Computed values

Crystal; Space group; System; Functional; Remark; Result; measured
HfSn7O16(100) surface; Immm; -; r²SCAN; -; ionization potential (IP) 7.76 eV; -
ZrNi3Si2; C2/m; -; r2SCAN, with faces that a learned potential relaxed and DFT didn't; -; energy of formation of a 5 nm nanocrystal based on surface slabs optimised with an ML potential instead of DFT -0.525 eV/atom; -
Ca2CuAg; Amm2; -; GGA-PBEsol; -; bulk modulus B0 41 GPa; -
Mg7Tl5; Cmmm; -; r2SCAN+rVV10; -; "crystallographic density Dx 7.10 g/cc; ΔE vs. competing phases 20 meV atom⁻¹; cohesive energy 2.07 eV/atom; DOS at the Fermi level 0.36 per eV per atom"; -
CuCdIn4(100) surface; P4/mcc; -; r²SCAN; -; surface energy per unit area 0.52 J/m2; -
Zr7Ta8CuC16; P-1; -; r²SCAN; -; calculated energy band gap 0.00 eV; -
NiAs-type magnesium polonide; -; -; r2SCAN+rVV10; -; magnetic moment 0.00 μB/atom; -
Rb2Te3(011) surface; Pnma; -; r2SCAN+rVV10; -; surface energy per unit area 0.23 J/m2; -
Al2SiTe(110) surface; I-42d; -; the study of adsorption in HSE06 (starting from r2SCAN's structures); -; CO adsorption energy (HSE06) -0.49 eV; -
Cu2MoO4(SeO3); P2_1/c; -; r2SCAN+U+rVV10; -; volume per atom 13.3 Å^3/atom; volume 13.56 Å³/atom (293 K, diffraction)
Nd3NSe3(101) surface; Pnma; -; r2SCAN+D4; -; surface energy per unit area 0.61 J/m2; -
rhombohedral Bi2Te3; R-3m; no spin; r2SCAN+rVV10; -; volume per atom 35.2 Å^3/atom; Bi2Te3 (R-3m): volume 33.95 Å³/atom (diffraction)
Cd2ZnTe3; Imm2; elements: metals; r²SCAN; -; lowest formation energy of an AB + BA antisite defect pair 0.02 eV; -
alpha-zirconium sulfate; -; -; r2SCAN+rVV10; -; "energy of the self-trapped hole level above the valence band maximum 2.34 eV; STH binding energy 0.99 eV"; -
LiAgF2; R-3m; -; an optimally tuned hybrid (PBE-based); -; "tuned short-range exact-exchange mixing parameter 34.1 %; spread Ω of the Wannier function used in the optimal tuning 0.93 Å²"; -
wolframite nickel tungstate; -; -; r2SCAN+U+rVV10; -; calculated minimum vertical gap between the valence and conduction bands 3.26 eV; NiWO4 (P2/c): smallest direct gap 3.0 eV (nanostructure, UV-Vis-NIR absorbance)
SrAg2SnSe4; I222; -; the study of doping limits (r2SCAN+rVV10, against HSE06's band edges); -; "n-type doping limit below the conduction band minimum 0.76 eV; p-type doping limit relative to the valence band maximum -0.94 eV"; -
PaPt2Al; P63/mmc; (10-16) surface; r²SCAN; -; surface energy per unit area 1.80 J/m2; -
CdTiNb2O8; P2; -; HSE; -; calculated energy band gap 4.06 eV; -
D022 NbAl3; I4/mmm; (112) surface; r²SCAN; -; vacuum work function 4.31 eV; -
calcium ferrite-type CaAl2O4; -; -; r²SCAN; -; bulk modulus B0 205 GPa; -
ZnMoO4; P-1; Al on Zn's site; the study of a defect in HSE06 (with r2SCAN's lattice and size correction); -; "depth of the defect donor level from the conduction band edge (HSE06 hybrid functional) 0.89 eV; HSE06 depth of the defect's deepest level from the nearer band edge 0.89 eV"; -
Ti2NbPd; P4/mmm; -; r²SCAN; -; bulk modulus B0 153 GPa; -
Ba3SrCr4(PO4)8; C2/m; -; r2SCAN+U; the magnetic order is undecided; "largest site-resolved magnetic moment 1.78 μ_B; magnetisation μ0M 0.15 T; FM stabilisation energy against the most favourable competing order 0.0 meV per magnetic atom"; -